At the r2SCAN level, Ti2GaN (P63/mmc) shows a bulk modulus of 171 GPa. When it is measured, the bulk modulus is 189 GPa (hexagonal, fit to compression data up to about 50 GPa). At the revPBE, Reuss's bound, as under hydrostatic pressure level, YAB (YAl3(BO3)4) shows a bulk modulus of 168 GPa. At the AM05, Reuss's bound, as under hydrostatic pressure level, alunite (KAl3(SO4)2(OH)6) shows a bulk modulus of 46 GPa. At the r2SCAN level, Nb2CAs MAX phase shows a bulk modulus of 216 GPa. When Nb2CAs (P63/mmc) is measured, the bulk modulus is 224 GPa (MAX phase). According to r²SCANh, bixbyite In2O3 (No. 206) has a bulk modulus of 177 GPa. Measurements on In2O3 (Ia-3) find a bulk modulus of 194 GPa (powder, XRD equation of state). At the r²SCAN, Reuss's bound at 300 K level, rock-salt HfC (Fm-3m) shows a bulk modulus of 239 GPa. In experiments on it, the bulk modulus is 243 GPa (rock salt, single crystal, from measured single-crystal elastic constants). At the rev-vdW-DF2 level, cubic SrCl2 shows a bulk modulus of 38 GPa. Experimentally, it has a bulk modulus of 34.3 GPa. According to AM05, cubic Co3O4 has a bulk modulus of 226 GPa. As measured, Co3O4 (Fd-3m) has a bulk modulus of 190 GPa. At the r²SCAN+D4, Reuss's bound, as under hydrostatic pressure level, triclinic NaSi3BO8 (No. 2) shows a bulk modulus of 72 GPa. In experiments on it, the bulk modulus is 69 GPa (reedmergnerite, single crystal, high-pressure X-ray diffraction). At the revPBE+D3 level, alpha-CsCl (Pm-3m) shows a bulk modulus of 14 GPa. In experiments on it, the bulk modulus is 18 GPa (CsCl structure, 298 K, adiabatic). At the LDA level, braunite (Mn7SiO12) shows a bulk modulus of 191 GPa. At the r²SCANh level, Cr2GeC MAX phase shows a bulk modulus of 156 GPa. In the lab, it shows a bulk modulus of 182 GPa (MAX phase). At the B3LYP level, zinc-blende BN shows a bulk modulus of 386 GPa. In the lab, it shows a bulk modulus of 401 GPa (cubic, polycrystal, 298 K). At the LDA level, Be4B (P4/nmm) shows a bulk modulus of 148 GPa. In the lab, it shows a bulk modulus of 132 GPa (ceramic, contains BeO and BeB2 impurities and some porosity). At the AM05 level, half-Heusler HfNiSn (F-43m) shows a bulk modulus of 141 GPa. At the MS2 level, B20 CoSi shows a bulk modulus of 245 GPa. As measured, CoSi (P213) has a bulk modulus of 207 GPa. According to rev-vdW-DF2, rock-salt RbCl (No. 225) has a bulk modulus of 17 GPa. In the lab, RbCl (Fm-3m) shows a bulk modulus of 16 GPa (cubic, polycrystal, 293 K). At the rVV10 level, trippkeite CuAs2O4 shows a bulk modulus of 36 GPa. At the HSE06+D3 level, α-Gd shows a bulk modulus of 41 GPa. In experiments on it, the bulk modulus is 37.9 GPa (α, close-packed hexagonal, 300 K). At the r²SCAN+D3 level, galenobismutite (PbBi2S4) shows a bulk modulus of 28 GPa. Experiment gives PbBi2S4 (Pnma) a bulk modulus of 43.9 GPa (galenobismutite, single crystal, single-crystal X-ray diffraction). According to revPBE, Mo (Im-3m) has a bulk modulus of 254 GPa. When it is measured, the bulk modulus is 272.5 GPa (bcc). At the vdW-DF-cx level, cattierite (CoS2) shows a bulk modulus of 133 GPa. As measured, it has a bulk modulus of 118.3 GPa (cattierite, single crystal, linear P-V fit to 3.6 GPa, static compression). At the revTPSS level, Si shows a bulk modulus of 94 GPa. In experiments on it, the bulk modulus is 98 GPa (diamond). At the PBE, Reuss's bound, as under hydrostatic pressure level, Mg48Si34O85(OH)62 (Pm) shows a bulk modulus of 47 GPa. According to r²SCAN0, cubic yttrium boride YB6 (No. 221) has a bulk modulus of 185 GPa. As measured, it has a bulk modulus of 165.9 GPa (cubic CaB6-type, 300 K, synchrotron X-ray diffraction in diamond anvil cell). At the rVV10 level, Ni shows a bulk modulus of 200 GPa. As measured, Ni (Fm-3m) has a bulk modulus of 186 GPa. According to r²SCAN, Reuss's bound at 300 K, beta-brass (CuZn) has a bulk modulus of 124 GPa. In the lab, it shows a bulk modulus of 116.2 GPa (298 K, adiabatic). At the optB86b-vdW level, Cs2AgBiCl6 double perovskite shows a bulk modulus of 30 GPa. At the optB86b-vdW level, 1T-VSe2 shows a bulk modulus of 41 GPa. Measurements on VSe2 (P-3m1) find a bulk modulus of 46.5 GPa (1T trigonal, 300 K, high-pressure powder x-ray diffraction). At the r²SCAN+rVV10 level, GdFe3(BO3)4 (R32) shows a bulk modulus of 184 GPa. According to PET-OMat, Reuss's bound at 300 K, on a structure that the potential relaxed and DFT didn't, cubic cerium osmium phosphide CeOs4P12 (No. 204) has a bulk modulus of 165 GPa. When it is measured, the bulk modulus is 150 GPa (filled skutterudite, LaFe4P12 type, x-ray diffraction). At the PET-OMAD, Reuss's bound at 300 K, on a structure that the potential relaxed and DFT didn't level, alpha-MoSi2 shows a bulk modulus of 193 GPa. Experiment gives it a bulk modulus of 210 GPa.